First-principles data

Ba2SrMgTe4 (P2/m) | LDA | V/N 35.4 Å³/atom
intermetallic TaPd6Zn (P4/mmm), 3 GPa | r2SCAN | V/N 14.7 Å³/atom
C2N4O4S3 (C2/c), -1% biaxial strain parallel to (001) | rVV10 | V/N 14.6 Å³/atom [experiment: unstrained C2N4O4S3 (C2/c): volume = 15.61 Å³/atom (293 K, diffraction)]
intermetallic Ni3In (P63/mmc) | PBEsol | V/N 12.5 Å³/atom